First-principles data

tetragonal AlN4Sc3 (I4/mmm), biaxial ε∥ = +1%, (001) plane by LDA -> theoretical minimum direct band gap 0.237 eV
w-BN (P6_3mc) by LDA -> theoretical minimum direct band gap 8.170 eV; vs measured: BN (hexagonal (h-BN), P63/mmc): smallest direct gap 6.4 eV (film, 300 K, photocurrent spectroscopy)
NaSbF6 (Fm-3m), -1.5% uniaxial strain along [111] by LDA -> theoretical minimum direct band gap 4.585 eV
zinc-blende BP by r2SCAN -> theoretical minimum direct band gap 3.647 eV; vs measured: BP (F-43m): smallest direct gap 4.25 eV (film, photo- and electroreflectance)
rhombohedral As2BeK4 (R-3m), using the K4BeP2 cell parameters by SCAN -> theoretical minimum direct band gap 1.569 eV
hexagonal ClCs (P6_3/mmc) by PW91 -> theoretical minimum direct band gap 4.566 eV; vs measured: ClCs (Pm-3m): band gap 8.3 eV
tetragonal NiP4Si3 (I-42m), (001) biaxial strain, ε∥ = +2%, ε⊥ = 0 by r2SCAN -> theoretical minimum direct band gap 0.582 eV
anti-CdCl2-type Cs2O (R-3m), at 3 GPa by HSE06@PBE -> theoretical minimum direct band gap 4.028 eV; vs measured: Cs2O (R-3m) at ambient pressure: smallest direct gap 2.2 eV (powder, 4.2 K, optical absorption)
tetragonal MgO3Zn2 (I-4m2), biaxial ε∥ = +2%, (100) plane by HSE06@PBE -> theoretical minimum direct band gap 3.081 eV; vs measured: MgO3Zn2 (alloy, P63mc): band gap 3.99 eV (film, optical transmission)
zinc-blende ZnSe (F-43m), at 1.5 GPa by HSE06@PBE -> theoretical minimum direct band gap 2.478 eV; vs measured: ZnSe (F-43m) at ambient pressure: band gap 2.6 eV (0 K)
rhombohedral BaCO3 (R3m), uniaxially strained by +3% along [0001] by PBE+D3(BJ) -> theoretical minimum direct band gap 4.616 eV
cubic AsB, pressure: 2.5 GPa by PBEsol -> theoretical minimum direct band gap 3.280 eV; vs measured: AsB (zinc blende, F-43m) at ambient pressure: smallest direct gap 4.12 eV (300 K, spectroscopic ellipsometry)
zinc-blende GaP (F-43m) by PBE -> theoretical minimum direct band gap 1.567 eV; vs measured: smallest direct gap 2.78 eV (298 K, at zone centre)
2H-SiC (P63mc), +4.5% biaxial strain in the (10-10) plane by GW (G0W0@PBE) -> theoretical minimum direct band gap 4.760 eV; vs measured: unstrained SiC (cubic, F-43m): smallest direct gap 6.0 eV (300 K)
GaAlN2 (P4/mmm), +1.5% uniaxial strain along [110] by PBEsol -> theoretical minimum direct band gap 2.000 eV
Mg2GeO4 (Fd-3m), +0.75% biaxial strain in the (001) plane by HSE06@PBE -> theoretical minimum direct band gap 5.055 eV; vs measured: Mg2GeO4 (spinel, Fd-3m): optical gap 5.1 eV (film, spectroscopic ellipsometry)